First-principles data

With AM05, we obtain for ScTi3Bi2P2 in P-3m1, trigonal (ordering with P3m1 symmetry, 2% of pairs unlike) a computed band gap of 0.00 eV. With DFT-r2SCAN, we obtain for Cs4AsI in Imma, orthorhombic a formation energy of -0.90 eV per atom. Calculations on AgAu4AlSn2 in Pmm2, orthorhombic with DFT-r2SCAN yield a volume of 19.6 Å³ per atom. Experiment gives unstrained MnMoO4 (C2/m) a refractive index of 2.11 (mean index, strongly birefringent). With DFT-HSE06, we obtain for manganese(II) molybdate (MnMoO4) in P4/nbm, tetragonal (cell parameters taken from CaMoO4) an onset of strong absorption (10 per μm) of 4.202 eV, a reflectance at 589 nm of 14.92 %, a refractive index at 589 nm of 2.259, an extinction coefficient at 589 nm of 0.000, a refractive index at 193 nm of 2.410 and an extinction coefficient at 193 nm of 1.349. With DFT-PBEsol, we obtain for Sc2Pd3ZnSi4 in P-4m2, tetragonal a density of 6.211 g/cm³, a mean distance to the nearest neighbour of 2.487 Å, a lattice constant a of 3.788 Å, a lattice constant c of 10.94 Å and a mean distance from the Sc site to its 16 nearest neighbours of 3.130 Å. With rev-vdW-DF2, we obtain for SrBr2 in R-3m a hole mass (harmonic mean over directions) of 0.919 m_e. When CdSiO3 (P21/c) is measured, the volume is 12.62 Å³/atom (293 K, diffraction). Calculations on cadmium metasilicate (CdSiO3) in R-3, rhombohedral with PET-OMat-S (machine-learned potential) yield a volume of 10.8 Å³ per atom. Calculations on Ir3Pt2Al5 in P4/mmm (-1% biaxial strain in the (001) plane) with DFT-r2SCAN yield a strain normal to the (001) plane of 1.401 %. With DFT-PBEsol, we obtain for Nb5Ni2 in I4/mmm, tetragonal a volume of 15.6 Å³ per atom. Calculations on ZnHg2STe2 in P3m1, trigonal with DFT-PBEsol (remark: without LO-TO splitting) yield a highest zone-center phonon frequency of 253 cm⁻¹. With DFT (LDA), we obtain for YRu2Cd3 in P6/mmm, hexagonal (20 GPa) a density of states within about 0.2 eV of the Fermi level of 0.851 states/eV per atom. Calculations on FeIr2Ge in Fm-3m, cubic with PET-OMat-S (machine-learned potential) yield a formation energy of 0.03 eV per atom. Calculations on C6H14O5 in C2 (at 1.5 GPa) with PET-OMat-S+D3(BJ) (machine-learned potential) (remark: without LO-TO splitting) yield a highest zone-center phonon frequency of 3156 cm⁻¹. With DFT-HSE06, we obtain for ordered In0.5Al0.5As in P3m1, trigonal (biaxial ε_∥ = -1%, (11-20) plane) a lattice constant a of 4.128 Å, a lattice constant c of 6.770 Å, a density of 4.807 g/cm³, a mean distance to the nearest neighbour of 2.489 Å, a shortest distance from As to its first shell of neighbours of 2.442 Å and a longest distance from As to its first shell of neighbours of 2.626 Å. In the lab, CoSi2 (CaF2 type, Fm-3m) shows a formation enthalpy of -23.6 kcal/mol (298 K). Calculations on cobalt disilicide (CoSi2) in Pnnm, orthorhombic with PET-OMat-S (machine-learned potential) yield a formation energy of -0.21 eV per atom. When unstrained MgTiO3 (geikielite, R-3) is measured, the band gap is 3.7 eV. Calculations on LiNbO3-type magnesium titanium trioxide (uniaxial strain ∥ [1-100]: +2.25%, transverse dimensions constant) with DD-RSH-CAM yield a computed band gap of 6.60 eV. With DFT-r2SCAN, we obtain for AgZn2GaO4 in Aem2, orthorhombic a density of 6.090 g/cm³, a mean distance to the nearest neighbour of 1.936 Å, a lattice constant a of 6.587 Å, a lattice constant b of 6.486 Å and a lattice constant c of 9.505 Å. Calculations on ordered PtSi0.25Ge0.75 in Pmm2, orthorhombic with PET-MAD-S 1.6 (machine-learned potential) yield a formation energy of 0.37 eV per atom. Calculations on Sr4Pb3O10 in I4/mmm, tetragonal with WC (remark: doubtful: it includes the strain energy of another functional's geometry) yield a formation energy of -1.82 eV per atom. With r2SCAN+rVV10, we obtain for Rb2MnBr4 in I4/mmm, tetragonal (remark: not the ground state) a formation energy of -1.87 eV per atom. With DFT-r2SCAN, we obtain for Pd3Ag2Pb in Cmmm a formation energy of -0.18 eV per atom. Calculations on Rh8Fe in I4/mmm with WC yield a net magnetic moment of 0.20 μB per atom. With DFT-PBEsol, we obtain for RuAg2O2F4 in C2/m, monoclinic (biaxial ε_∥ = -3%, (010) plane) (remark: doubtful: it relaxed to a cell whose proportions differ from the given one's by over 8%) an energy relative to the unstrained cell of 2.289 meV/atom and a mean in-plane stress, positive in tension of -0.467 GPa. When NbCo2Al (Fm-3m) is measured, the saturation moment per atom is 0.338 μB (at 4.2 or 5 K). With SCAN, we obtain for L21 NbCo2Al a net magnetic moment of 0.50 μB per atom.